Computed values

Compound, Space group, Functional, Result, expt.
In4Hf3O12, P-1, HSE06, computed E_g (direct) 4.28 eV, -
Hf2Lu2O7, No. 65, HSE06, computed E_g (direct) 3.28 eV; mass per unit volume 9.83 g/cm3, "Hf2Lu2O7 (disordered fluorite, Fm-3m): density = 9.4 g/cm³ (approximate value)"
Co2(CN2)3, C2/m, r2SCAN+rVV10, computed E_g (direct) 0.63 eV, -
M'-type LuO4Ta, -, HSE06, computed E_g (direct) 6.11 eV, -
rhombohedral LaAlO3, R-3c, HSE06, computed E_g (direct) 5.38 eV, "band gap = 5.6 eV (single crystal, optical measurement)"
Cl6CrInK2, No. 166, r2SCAN+U, computed E_g (direct) 1.60 eV, -
Ba2GdSbO6, Fm-3m, PBE, computed E_g (direct) 3.64 eV, band gap = 4.46 eV (UV-Vis reflectance)
Rb2NbOCl5, I4mm, r2SCANh, computed E_g (direct) 3.15 eV; mass per unit volume 3.04 g/cm3; energy above the convex hull of competing phases -3 meV/atom, -